Compound; Symmetry; Case; Functional; Remark; Calculated smallest direct gap [eV]; experimental value
trigonal In3P2As(11-20) slab; P3m1; 8.3 Å thick; revPBE+D3(BJ); -; 1.293; -
YScInN3; P3m1; -; DFT (PBE); -; 2.059; -
orthorhombic GeSiO4; Cmmm; -; PBE0@PBE; -; 5.388; -
beta-Si3N4; P63/m; (0001) surface, 7.3 Å film; r²SCAN+D3(BJ); -; 2.291; bulk Si3N4 (c (cubic), Fd-3m): band gap 4.8 eV
hexagonal indium telluride InTe; P6_3/mmc; two-dimensional (2D) nanosheet, 3 layers thick; DFT-LDA; -; 0.825; InTe (P63/mmc): band gap 2.1 eV (film, 1 layer, scanning tunnelling spectroscopy)
GeBiSbTe4; R3m; -; r²SCAN+rVV10; -; 0.631; GeBiSbTe4 (trigonal, R-3m): band gap 0.2 eV
ZrO2; P42/nmc; (100) surface, 3.6 Å film; PBE0@PBE; -; 6.231; ZrO2 (tetragonal, P42/nmc): smallest direct gap 5.87 eV (film, nanostructure, 5 nm layers in Al2O3 nanolaminate, Al2O3 absorption subtracted, optical transmission and reflection)
matlockite-type BaFCl(100) slab; P4/nmm; 6.5 Å thick; DFT (PBE); -; 4.551; -
rhombohedral indium gallium nitride InGaN2(11-20) slab; R3m; 10.2 Å thick; HSE06@PBE; -; 1.442; In0.5Ga0.5N (alloy, wurtzite, P63mc): band gap 1.75 eV (film, 295 K, optical absorption)
ZnCdTe2; I-42d; -; PBE0@PBE; -; 2.432; -
rhombohedral cadmium tin phosphide CdSnP2(11-20) slab; R3m; 4.2 Å thick; PBE+D3(BJ); -; 1.417; bulk CdSnP2 (chalcopyrite, I-42d): band gap 1.17 eV (direct, lowest interband transition A)
cubic yttrium nitride YN; Fm-3m; -; DFT (PBE); doubtful: the gap is so narrow that the bands may be crossed or inverted; 0.443; smallest direct gap 1.45 eV (powder, optical absorption edge)
trigonal Ga2TeSe; P-3m1; two-dimensional (2D) nanosheet, 2 layers thick; PBE+D3(BJ); -; 1.122; GaTe0.5Se0.5 (alloy, monoclinic, C2/m): band gap 1.8 eV (nanostructure, photoluminescence)
3R-MoS2; R3m; two-dimensional (2D) nanosheet, 4 layers thick; DFT-LDA; -; 1.510; -
monoclinic Ga5P4As(010) slab; Cm; 7.8 Å thick; HSE06@PBE; -; 2.162; GaP0.8As0.2 (alloy, F-43m): smallest direct gap 2.44 eV (polycrystal, 1e+17 carriers per cm³, 300 K, electroreflectance)
rhombohedral scandium indium aluminum nitride Sc2InAlN4(11-20) slab; R-3m; 4.7 Å thick; r2SCAN meta-GGA; -; 0.767; -